Computed values

Formula	Symmetry	expt.	Theory	Remark	Result
Al1 Cu5 Ni6	Immm	-	EAM (force field)	-	VRH shear modulus G 60.75 GPa; Hill Young's modulus E_H 156.7 GPa; ν_H 0.290; polycrystalline longitudinal sound velocity 4.970 km s⁻¹; S-wave velocity of the polycrystalline material 2.703 km s⁻¹; θ_D^el 396.6 K
Ag2 Mg1 S4 Ti1	I-4	-	PET-OMat-S+D3(BJ) (machine-learned potential)	-	VRH shear modulus G 8.29 GPa; Hill Young's modulus E_H 23.84 GPa; elastic tensor component C11 74.42 GPa; elastic tensor component C12 59.80 GPa; elastic tensor component C13 58.40 GPa; elastic tensor component C33 69.07 GPa
Ge1 Ni1 Pd1	P-62m	-	MACE-MPA-0 (machine-learned potential)	-	VRH shear modulus G 28.40 GPa; Hill Young's modulus E_H 80.04 GPa; elastic tensor component C11 212.2 GPa; elastic tensor component C12 178.7 GPa; elastic tensor component C13 134.8 GPa; elastic tensor component C33 132.6 GPa
Ac1 F6 Ga1	R-3m	-	PET-MAD-S 1.6 (machine-learned potential)	-	VRH shear modulus G 52.14 GPa; Hill Young's modulus E_H 134.4 GPa; elastic tensor component C11 178.4 GPa; elastic tensor component C12 70.83 GPa; elastic tensor component C13 56.77 GPa; elastic tensor component C33 230.7 GPa
Au1 Se3 Sr1 Y1	P21/m	-	PET-OMat-S (machine-learned potential)	-	VRH shear modulus G 16.49 GPa; Hill Young's modulus E_H 43.90 GPa; ν_H 0.331; polycrystalline longitudinal sound velocity 3.196 km s⁻¹; S-wave velocity of the polycrystalline material 1.607 km s⁻¹; θ_D^el 180.1 K
Co3 Fe3 Ni1	I4mm	-	PET-OMat-S (machine-learned potential)	-	VRH shear modulus G 52.53 GPa; Hill Young's modulus E_H 142.6 GPa; elastic tensor component C11 297.9 GPa; elastic tensor component C12 55.17 GPa; elastic tensor component C13 134.4 GPa; elastic tensor component C33 257.3 GPa
Sc3Cu3SeS5	P31m	-	HSE	-	VRH shear modulus G 35.61 GPa; Hill Young's modulus E_H 93.19 GPa; enthalpy of mixing ΔH_mix from the P3m1 end members ScCuSe2 and ScCuS2 1.093 meV atom⁻¹; ν_H 0.308; polycrystalline longitudinal sound velocity 5.577 km s⁻¹; S-wave velocity of the polycrystalline material 2.935 km s⁻¹
Mg1 Pb4 S2 Se3	P1	-	PET-MAD-S 1.6 (machine-learned potential)	-	VRH shear modulus G 23.28 GPa; Hill Young's modulus E_H 59.41 GPa; highest Γ-point phonon frequency of the simulation cell 227.5 cm⁻¹; enthalpy of mixing ΔH_mix from the I4 end members Pb4MgS5 and Pb4MgSe5 1.772 meV atom⁻¹; ν_H 0.276; polycrystalline longitudinal sound velocity 3.259 km s⁻¹
Ag5Cu	P4/mmm	-	PET-OMat-S (machine-learned potential)	-	VRH shear modulus G 21.29 GPa; Hill Young's modulus E_H 59.31 GPa; elastic tensor component C11 127.2 GPa; elastic tensor component C12 59.91 GPa; elastic tensor component C13 88.43 GPa; elastic tensor component C33 100.4 GPa
CsAsS3	Immm	-	GGA-PBEsol	-	VRH shear modulus G 4.26 GPa; Hill Young's modulus E_H 11.01 GPa; highest Γ-point phonon frequency of the simulation cell 477.8 cm⁻¹; ν_H 0.293; polycrystalline longitudinal sound velocity 2.087 km s⁻¹; S-wave velocity of the polycrystalline material 1.129 km s⁻¹
zircon-type ScVO4	I41/amd	-	GGA-PBEsol	-	VRH shear modulus G 45.97 GPa; Hill Young's modulus E_H 125.9 GPa; elastic tensor component C11 270.6 GPa; elastic tensor component C12 84.65 GPa; elastic tensor component C13 106.9 GPa; elastic tensor component C33 309.4 GPa
KRb3AuBr2Cl	Pm	-	r²SCAN	-	VRH shear modulus G 7.19 GPa; Hill Young's modulus E_H 18.48 GPa; enthalpy of mixing ΔH_mix from the P2/m end members Rb4AuBr2Cl and K4AuBr2Cl 4.343 meV atom⁻¹; ν_H 0.285; polycrystalline longitudinal sound velocity 2.556 km s⁻¹; S-wave velocity of the polycrystalline material 1.403 km s⁻¹
Bi2Te3	Cm	Bi2Te3 (R-3m): shear modulus = 18 GPa (polycrystal, 300 K, resonant ultrasound), Young's modulus = 47 GPa (polycrystal, 300 K, resonant ultrasound)	rVV10	-	VRH shear modulus G 15.23 GPa; Hill Young's modulus E_H 39.35 GPa; ν_H 0.292
CrFe2Pd8	C2/m	-	PET-OMat-S (machine-learned potential)	not the ground state	VRH shear modulus G 56.15 GPa; Hill Young's modulus E_H 147.2 GPa; ν_H 0.311; polycrystalline longitudinal sound velocity 4.435 km s⁻¹; S-wave velocity of the polycrystalline material 2.324 km s⁻¹; θ_D^el 315.6 K
HfSnS3Se	Imm2	-	GGA-PBEsol	-	VRH shear modulus G 22.80 GPa; Hill Young's modulus E_H 57.03 GPa; ν_H 0.251; polycrystalline longitudinal sound velocity 3.526 km s⁻¹; S-wave velocity of the polycrystalline material 2.034 km s⁻¹; θ_D^el 234.0 K
PbSn3Se4	Cmmm	-	SG4	-	VRH shear modulus G 30.70 GPa; Hill Young's modulus E_H 77.88 GPa; ν_H 0.269; polycrystalline longitudinal sound velocity 3.753 km s⁻¹; S-wave velocity of the polycrystalline material 2.111 km s⁻¹; θ_D^el 234.6 K
ordered AgAlS1.5Te0.5	C2	-	GGA-PBEsol	-	VRH shear modulus G 18.84 GPa; Hill Young's modulus E_H 51.51 GPa; ν_H 0.367
ordered FeSi1.75Ge0.25	Imm2	-	PET-OMat-S (machine-learned potential)	-	VRH shear modulus G 58.54 GPa; Hill Young's modulus E_H 152.4 GPa; highest Γ-point phonon frequency of the simulation cell 484.1 cm⁻¹; enthalpy of mixing ΔH_mix from the P42/mnm end members FeGe2 and FeSi2 8.256 meV atom⁻¹; ν_H 0.302; polycrystalline longitudinal sound velocity 6.760 km s⁻¹
Pd1 Pt3 Te8	R-3	-	MACE-MPA-0 (machine-learned potential)	-	VRH shear modulus G 24.95 GPa; Hill Young's modulus E_H 66.92 GPa; elastic tensor component C11 100.3 GPa; elastic tensor component C12 52.89 GPa; elastic tensor component C13 54.91 GPa; elastic tensor component C33 105.4 GPa
Al1 Hf2 Si2	Immm	-	PET-OMat-S (machine-learned potential)	-	VRH shear modulus G 69.87 GPa; Hill Young's modulus E_H 179.4 GPa; ν_H 0.284; polycrystalline longitudinal sound velocity 5.169 km s⁻¹; S-wave velocity of the polycrystalline material 2.839 km s⁻¹; θ_D^el 367.4 K
Sc2Se2Te	Immm	-	SG4	-	VRH shear modulus G 30.19 GPa; Hill Young's modulus E_H 73.96 GPa; ν_H 0.225; polycrystalline longitudinal sound velocity 4.181 km s⁻¹; S-wave velocity of the polycrystalline material 2.491 km s⁻¹; θ_D^el 278.4 K
Al2 Ba1 S4	Cccm	-	PET-MAD-S 1.6 (machine-learned potential)	-	VRH shear modulus G 21.04 GPa; Hill Young's modulus E_H 52.77 GPa; ν_H 0.254; polycrystalline longitudinal sound velocity 4.667 km s⁻¹; S-wave velocity of the polycrystalline material 2.679 km s⁻¹; θ_D^el 299.6 K
Hf1 Ru1 Ti1	Cmcm	-	MACE-MPA-0 (machine-learned potential)	-	VRH shear modulus G 54.13 GPa; Hill Young's modulus E_H 145.7 GPa; highest Γ-point phonon frequency of the simulation cell 259.5 cm⁻¹; enthalpy of mixing ΔH_mix from the I4/mmm end members Hf2Ru and Ti2Ru 34.13 meV atom⁻¹; ν_H 0.345; polycrystalline longitudinal sound velocity 4.625 km s⁻¹
In1 Li1 Se2	I41/amd	-	MACE-MPA-0 (machine-learned potential)	-	VRH shear modulus G 20.72 GPa; Hill Young's modulus E_H 51.82 GPa; elastic tensor component C11 78.62 GPa; elastic tensor component C12 25.33 GPa; elastic tensor component C13 18.85 GPa; elastic tensor component C33 43.30 GPa